DFT results

With DFT-PBE, we obtain for filled skutterudite EuOs4Sb12 (+1% uniaxial strain along [111]) a cell volume per atom of 24.8 Å3/atom. Calculations on MgZnCl4 (P-4m2) (+2% uniaxial strain along [110]) with DFT (LDA) yield a cell volume per atom of 22.0 Å3/atom. With MACE-MPA-0 (machine-learned potential), we obtain for Rb4SnO4 (P-1) a cell volume per atom of 23.9 Å3/atom. In the lab, it shows a volume of 22.45 Å³/atom (293 K, diffraction). With DFT-PBEsol, we obtain for ordered In0.75Ga0.25P (Cm) (-0.5% uniaxial strain along [001]) a cell volume per atom of 23.9 Å3/atom. With PET-OMAD-S (machine-learned potential), we obtain for ordered Si0.5Ge0.25Sn0.25 (Pmm2) a cell volume per atom of 23.9 Å3/atom. Calculations on ScInN2 (I41/amd) (at 5 GPa) with SevenNet-0+D3(BJ) (machine-learned potential) yield a cell volume per atom of 11.7 Å3/atom. Calculations on Ba2TiSnO6 (Fm-3m) (at 9 GPa) with DFT (r2SCAN) yield a cell volume per atom of 12.8 Å3/atom. With DFT-PBE, we obtain for Li4ReO4 (I4/m) a cell volume per atom of 10.2 Å3/atom.